DFT results

| Crystal | Symmetry | Case | Functional | Result | experiment |
|---|---|---|---|---|---|
| hexagonal ReFeP | P-62m, #189 | - | DFT-r2SCAN | bulk modulus 279 GPa | - |
| CeNi4Cd | F-43m | - | DFT-r2SCAN | average volume per atom 14.3 Å³ per atom | volume = 14.72 Å³/atom (diffraction) |
| monoclinic Li₅GeP₃ | C2/m, #12 | - | r2SCAN+rVV10 | mass density 2.24 g cm⁻³; energy relative to the most stable decomposition products -35 meV per atom; cohesive energy Ec 3.19 eV atom⁻¹ | Li5GeP3 (CaF2 type, Fm-3m): density = 2.18 g/cm³ (X-ray density) |
| monoclinic La₂NiPtO₆ | P2₁/c, #14 | - | r2SCAN+rVV10 | average volume per atom 12.3 Å³ per atom | - |
| BaY2BeO5 | I4/mcm | - | DFT-r2SCAN | net magnetic moment μ 0.00 Bohr magnetons per atom | - |
| cubic ReBe₂ | Fd-3m, #227 | ion: Be, by: vacancy | the learned potential PET-MAD (on structures that it relaxed and DFT didn't) | vacancy-mediated Be migration barrier (MLIP) 1.23 eV; 3D percolation barrier for beryllium vacancy hopping, computed with a machine-learning force field (MLFF) 1.23 eV | - |
| hexagonal Sc₂VWC₄ | P-6m2, #187 | - | DFT-r2SCAN | largest atomic magnetic moment 0.15 Bohr magnetons; net magnetization 0.03 T; abs((N_↑ − N_↓)/(N_↑ + N_↓)) at EF 18 %; magnetic energy difference ΔE = E_other − EFM (lowest-energy other order) 0.0 meV per magnetic atom | - |
| orthorhombic CsLiMg₂Bi₂ | Pmm2, #25 | - | HSEsol | calculated Eg (direct) 0.51 eV; mass density 5.35 g cm⁻³; energy relative to the most stable decomposition products 41 meV per atom | - |